[revPBE] TaC [R3m, No. 160]: near-Fermi-level density of states (DOS, window half-width ≈ 0.2 eV) = 0.445 states/eV per atom
[DFT (LDA)] VSe₂ [P3̄m1, No. 164] (remark: not the ground state): near-Fermi-level density of states (DOS, window half-width ≈ 0.2 eV) = 0.786 states/eV per atom, largest local spin magnetic moment μ_spin = 0.000 μ_B
[DFT (LDA)] Ge: bulk modulus B_0 = 73 GPa; vs experiment: bulk modulus = 75 GPa (4-coordinated)
[SCAN] Pb₄Nb₂C₃Ge₃ [P3m1, No. 156] (remark: doubtful: it includes the strain energy of another functional's geometry): formation energy from the elements = 0.67 eV/atom
[vdW-DF2] YSb₂ [P6/mmm, No. 191]: cell volume per atom = 31.0 A^3/atom
[DFT-PBEsol] RhLi [P6̄m2, No. 187], (0001) in-plane biaxial strain of -2%: lattice parameter a = 2.583 Å, unit cell dimension c = 4.379 Å, density = 7.210 g cm⁻³, mean nearest-neighbor separation = 2.583 Å, shortest Rh–neighbor distance in the first coordination shell = 2.583 Å, maximum first-shell Rh–neighbour separation r_max = 2.649 Å; vs experiment: unstrained RhLi (WC type, P-6m2): a = 2.649, c = 4.357 Å
[DFT-PBE] Mn₄NiCuO₈ [F4̄3m, No. 216] (remark: doubtful: it includes the strain energy of another functional's geometry): formation energy from the elements = -1.52 eV/atom
[SevenNet-0 (machine-learned potential)] Sn₂HfGeO₈ [Cmm2, No. 35]: formation energy from the elements = -2.12 eV/atom
[GW (G0W0 from PBE)] AuKS [Cmcm, No. 63], -2.4% axial strain in the [001] direction: computed electronic band gap = 3.13 eV
[DFT (r2SCAN)] SnGeO2, sheet, +1.2% uniaxial strain along a shortest lattice vector: ionization potential (IP) = 5.72 eV
[DFT-PBE] Cr3Si-type PtV₃, +3% equibiaxial strain in (110), other strain components zero: mean nearest-neighbor separation = 2.511 Å, shortest Pt–neighbor distance in the first coordination shell = 2.709 Å, maximum first-shell Pt–neighbour separation r_max = 2.759 Å
[DFT (LDA)] GeGa₃SbS₇ [P3m1, No. 156]: near-Fermi-level density of states (DOS, window half-width ≈ 0.4 eV) = 0.128 states/eV per atom
[PBE+D3(BJ)] CdTe, (001) in-plane biaxial strain of -1.2%: cell volume per atom = 34.6 A^3/atom; vs experiment: unstrained CdTe (F-43m): volume = 34.01 Å³/atom (diffraction)
[DFT-PBEsol] Sr2CuO3 [Immm], +0.5% biaxial strain in the (001) plane: computed electronic band gap = 0.00 eV; vs experiment: unstrained Sr2CuO3 (Immm): optical gap = 1.5 eV (roughly, the absorption edge, at an unstated temperature)
[hybrid DFT (HSE06)] ScGeBiS₄, 2D sheet: computed electronic band gap = 1.77 eV
[MACE-MPA-0 (machine-learned potential)] AlPO4 [I-4], -1.5% biaxial strain in the (001) plane: E_strain = 0.929 meV/atom, average in-plane normal stress (+ tensile, − compressive) = -0.607 GPa
[r2SCAN+rVV10] NiPtGeSi [Pm, No. 6] (remark: doubtful: it includes the strain energy of another functional's geometry): formation energy from the elements = -0.46 eV/atom
[PBE+D3(BJ)] HgO [P3221], +0.75% biaxial strain in the (0001) plane: strain perpendicular to the (0001) plane = -0.550 %
[WC] alpha′-InAg₃ [Pm3̄m, No. 221]: mean Fermi speed = 12.17 10⁵ m/s
[DFT-PBE] Bi₄Hg₄CaSr [P2/m, No. 10] (remark: doubtful): near-Fermi-level density of states (DOS, window half-width ≈ 0.2 eV) = 0.356 states/eV per atom
[DFT-PBE] InGaAlSb3 [Cm]: density = 4.973 g cm⁻³, mean nearest-neighbor separation = 2.719 Å, lattice parameter a = 14.90 Å, unit-cell parameter b = 4.493 Å, unit cell dimension c = 6.362 Å, angle between the a and c axes of the conventional cell = 115.3 °
[PBE+U] Li5Cr4FeO10 [R-3m]: largest local spin magnetic moment μ_spin = 4.280 μ_B
[PET-OMat-S (machine-learned potential)] AlHf₆BSb [P6̄, No. 174]: formation energy from the elements = -0.40 eV/atom
[r2SCAN+D4] GaAlAs2 [P3m1]: bulk modulus B_0 = 77 GPa
[DFT-PBEsol] GeSb₂Te₄, 2D sheet, biaxial strain ε_∥ = +1.5% (remark: doubtful): E_vac − E_CBM = 4.98 eV
[PW91] ZnPd₂Li [Fm3̄m, No. 225]: cell volume per atom = 13.8 A^3/atom
[PW91] Zr₂GeSiO₈ [I4̄, No. 82], -1.2% axial strain in the [110] direction: E_strain = 1.313 meV/atom, uniaxial stress (+ tensile, − compressive) = -3.404 GPa
[HSE06@PBE] NbTaAgLiO₆ [R3, No. 146], in the unit cell of NaLiTaNbO₆: computed E_g^dir = 4.085 eV
[DFT-PBE] RuCoNiSi6 [I4mm], at 6 GPa: near-Fermi-level density of states (DOS, window half-width ≈ 0.2 eV) = 0.348 states/eV per atom
[DFT (r2SCAN)] ordered Zr₀.₅Hf₀.₅N [P4/mmm, No. 123]: near-Fermi-level density of states (DOS, window half-width ≈ 0.2 eV) = 0.299 states/eV per atom, mean Fermi speed = 10.42 10⁵ m/s
[PBE+D3(BJ)] PTaF₈ [Cmmm, No. 65]: computed electronic band gap = 2.49 eV
[DFT-PBEsol] LuYO₃ [R32, No. 155]: ε(0) = 15.4